Y3RuZn2 (P4/mmm) by PBEsol (remark: without LO-TO splitting) → maximum zone-center phonon frequency (no LO-TO splitting) 198 cm-1
Ba2 Ca6 La3 Sr1 (I4mm) by CHGNet 0.3.0 (machine-learned potential) (remark: without LO-TO splitting) → maximum zone-center phonon frequency (no LO-TO splitting) 118 cm-1
LiCdBO$_{3}$ (lithium cadmium borate) (P$\bar{1}$) by r2SCAN (remark: without LO-TO splitting) → maximum zone-center phonon frequency (no LO-TO splitting) 1265 cm-1
Al1 In2 O2 Se2 (C2/m) by PBEsol (remark: without LO-TO splitting) → maximum zone-center phonon frequency (no LO-TO splitting) 572 cm-1
Zr3Se4Te2 (P-3m1) by rVV10 (remark: without LO-TO splitting) → maximum zone-center phonon frequency (no LO-TO splitting) 237 cm-1
CrB4 (Immm), -0.8% uniaxial strain along [100] by PBEsol (remark: without LO-TO splitting) → maximum zone-center phonon frequency (no LO-TO splitting) 970 cm-1
BiSeBr (bismuth selenide bromide) (P6$_{3}$mc) by r2SCAN+D3(BJ) (remark: without LO-TO splitting) → maximum zone-center phonon frequency (no LO-TO splitting) 192 cm-1 [lab value: BiSeBr (Pnma): highest zone-centre phonon = 180 cm⁻¹ (film, Raman)]
Ba1 O3 Sb1 (R3) by HSE06 (remark: without LO-TO splitting) → maximum zone-center phonon frequency (no LO-TO splitting) 694 cm-1 [lab value: Ba1 O3 Sb1 (breathing-distorted cubic perovskite, Fm-3m): highest zone-centre phonon = 672 cm⁻¹ (powder, Raman scattering)]
Li3 Tl1 (Fm$\bar{3}$m), under an applied pressure of 3 GPa by r2SCAN (remark: without LO-TO splitting) → maximum zone-center phonon frequency (no LO-TO splitting) 386 cm-1
ordered Sn$_{0.2}$Ge$_{0.8}$ (R3m), uniaxial [0001] strain of -1.6% by PET-OMat-S (machine-learned potential) (remark: without LO-TO splitting) → maximum zone-center phonon frequency (no LO-TO splitting) 270 cm-1
Ni$_{2}$P (dinickel phosphide) (I4/mcm), under an applied pressure of 8 GPa by r2SCAN (remark: without LO-TO splitting) → maximum zone-center phonon frequency (no LO-TO splitting) 424 cm-1
C3 Si2 Ta1 (P3m1), uniaxial [0001] strain of +2% by PBEsol (remark: without LO-TO splitting) → maximum zone-center phonon frequency (no LO-TO splitting) 753 cm-1